Computed values

| Crystal | Symmetry | System | Functional | Remark | Result | lab value |
|---|---|---|---|---|---|---|
| sodium manganese antimonide (NaMnSb) | No. 129 | -0.5% uniaxial strain along [100] | LDA | - | maximum local spin moment 4.490 μB | unstrained NaMnSb (P4/nmm): ordered moment = 4.08 μB (powder, for Mn, 24 K, neutron diffraction) |
| copper silver cobalt bromide (CuAgCoBr$_4$) | No. 82 | +1.5% uniaxial strain along [110] | LDA+U | - | maximum local spin moment 2.625 μB | - |
| Cs$_2$PuBr$_5$Cl | No. 8 | - | HSE06 | - | maximum local spin moment 4.339 μB | - |
| KCoO2 | P4/nmm | +2% biaxial strain in the (001) plane | B3LYP | not the ground state | maximum local spin moment 2.863 μB; strain-induced change in total energy 6.349 meV/atom; mean in-plane stress (negative in compression) 3.342 GPa | - |
| magnesium nickel oxide (MgNiO$_2$) | No. 141 | +2% biaxial strain in the (001) plane, other dimensions held | r2SCAN | not the ground state | maximum local spin moment 1.691 μB; strain-induced change in total energy 9.739 meV/atom; mean in-plane stress (negative in compression) 8.013 GPa | - |
| PbRhF6 | R-3 | - | HSE06 | - | maximum local spin moment 0.779 μB | - |
| BaIrPdO6 | P312 | -2.4% biaxial strain in the (0001) plane | HSE06 | - | maximum local spin moment 1.325 μB; strain-induced change in total energy 12.15 meV/atom; mean in-plane stress (negative in compression) -5.457 GPa | - |
| ZnCrF6 | R-3 | -1.2% uniaxial strain along [0001] | HSE06 | - | maximum local spin moment 1.734 μB; strain-induced change in total energy 0.364 meV/atom; uniaxial stress (tension positive) -0.745 GPa | - |